First-principles data

Within PBEsol, tetragonal cadmium iron oxide [I4₁/amd] is found to have a largest spin moment on one atom of 3.650 μB. chromium(III) vanadate-III was studied in PBE, where its largest spin moment on one atom equals 2.301 μB. Experiment gives CrVO4 (Cmcm) an ordered moment of 2.1 μB (powder, for Cr, 4.2 K, low-resolution neutron diffraction). A sheet of PbMnCl2I2 [P2/m] (2 layers) was studied in PBE, where its largest spin moment on one atom equals 4.378 μB. tetragonal cadmium thiochromite [I4₁/amd] was studied in optB88-vdW, where its largest spin moment on one atom equals 3.061 μB. In the lab, CdCr2S4 (normal cubic spinel, Fd-3m) shows an ordered moment of 3 μB (single crystal, for Cr, 2 K, SQUID magnetometry). Within HSE06, 2H-barium manganese trioxide [P6₃/mmc] is found to have a largest spin moment on one atom of 2.937 μB. When it is measured, the ordered moment is 1.31 μB (for Mn, 1.7 K, neutron powder diffraction). Within HSEsol, a neutral germanium vacancy defect (VGe) (site 4 of 4) in monoclinic SnSi₂Ge₃ [Cm] (calculated in a cell of 36 atoms) is found to have a largest spin moment on one atom of 0.008 μB. cubic Na₆MnCl₈ [Fm3̄m] was studied in r2SCAN+rVV10, where its largest spin moment on one atom equals 4.466 μB. Within vdW-DF-cx, O'3-sodium nickel dioxide(100) [C2/m] (7.5 Å thick film) is found to have a largest spin moment on one atom of 0.642 μB. A neutral Hf vacancy in HfZrSe4 [I-4m2] (30-atom cell) was studied in TPSS, where its largest spin moment on one atom equals 0.000 μB. orthorhombic MgPtMnO₄ [Imma] was studied in TPSS, where its largest spin moment on one atom equals 3.217 μB. orthorhombic V₂TaNbO₈ [Imm2] was studied in PBE+U, where its largest spin moment on one atom equals 1.819 μB. A neutral molybdenum vacancy defect (VMo) (site 2 of 2) in trigonal W₂Mo₂S₅Se₃ [P3m1] (calculated in a cell of 36 atoms) was studied in LDA, where its largest spin moment on one atom equals 0.021 μB. Within RPBE, a cadmium-on-aluminum substitution (CdAl) (site 2 of 2) in trigonal Al₅GaN₆ [P31m] (dopant: Cd, 6.67%) is found to have a largest spin moment on one atom of 0.199 μB. An iron-on-aluminum substitution (FeAl) (site 2 of 4) in trigonal ordered AlSe₀.₇₅S₀.₂₅ [P3m1] (on 1 of 16 sublattice sites) was studied in PBE+rVV10L+U, where its largest spin moment on one atom equals 3.682 μB. Within r²SCAN, hexagonal rubidium nickel trichloride [P6₃/mmc] is found to have a largest spin moment on one atom of 1.573 μB. In the lab, RbNiCl3 (P63/mmc) shows an ordered moment of 1.3 μB (for Ni, extrapolated to 0 K, neutron diffraction). The (11-20) surface of Mn2STe [R3m] (4.2 Å film) was studied in PBEsol, where its largest spin moment on one atom equals 4.746 μB. Within r²SCAN, rhombohedral La₂TiBiO₆ [R3] is found to have a largest spin moment on one atom of 0.111 μB. A niobium-on-zirconium substitution (NbZr) in t-zirconium(IV) oxide (on 1 of 8 sublattice sites) was studied in LDA (remark: doubtful), where its largest spin moment on one atom equals 0.411 μB. rhombohedral LiVF₃ [R3c] was studied in PBEsol+U, where its largest spin moment on one atom equals 2.746 μB. Within PBE+D3(BJ), a 2D sheet of rhombohedral TiCrI₆ [R3] (2L) is found to have a largest spin moment on one atom of 3.065 μB. trigonal CrMn₃Te₄(101̄0) [P3̄m1] (3.6 Å thick film) was studied in PBEsol (remark: not the ground state), where its largest spin moment on one atom equals 3.635 μB. Within r2SCAN+D3(BJ), tetragonal vanadyl molybdate [P4/n] is found to have a largest spin moment on one atom of 0.649 μB. As measured, it has an ordered moment of 0.41 μB (for V, 2 K, neutron powder diffraction). Within PBE, triclinic Li₂CuMoWO₈ [P1] is found to have a largest spin moment on one atom of 0.592 μB. MnCoSn2O6 [R3] was studied in PBEsol (remark: not the ground state), where its largest spin moment on one atom equals 4.312 μB and its energy of mixing from CoSnO3 and MnSnO3 in the R32 structure equals 6.529 meV/atom. rhombohedral CoNiTi₂O₆ [R3] was studied in PBEsol (remark: not the ground state), where its largest spin moment on one atom equals 2.381 μB and its energy of mixing from CoTiO3 and NiTiO3 in the R-3 structure equals 14.26 meV/atom. A 2D sheet of CdCl2-type nickelous chloride (2L) was studied in LDA, where its largest spin moment on one atom equals 1.390 μB. Within r²SCAN, Fe2AlGaF10 [C2/m] is found to have a largest spin moment on one atom of 3.622 μB. hexagonal Zn₂Mn₃O₈ [P6₃mc] was studied in PBE, where its largest spin moment on one atom equals 2.444 μB. VCo2Sn [Fm-3m] was studied in SCAN, where its largest spin moment on one atom equals 1.228 μB. Within LAK, orthorhombic Mg₃CoSi₂O₈ [Pmc2₁] is found to have a largest spin moment on one atom of 2.737 μB. A neutral As interstitial in In3PAs2 [I-4m2] (under -1.5% of biaxial strain in the (001) plane, 30-atom cell) was studied in HSE06, where its largest spin moment on one atom equals 0.241 μB. Within PBEsol0, a neutral arsenic vacancy defect (VAs) (site 3 of 6) in trigonal In₅AlAs₆ [P3m1] (calculated in a cell of 36 atoms) is found to have a largest spin moment on one atom of 0.052 μB.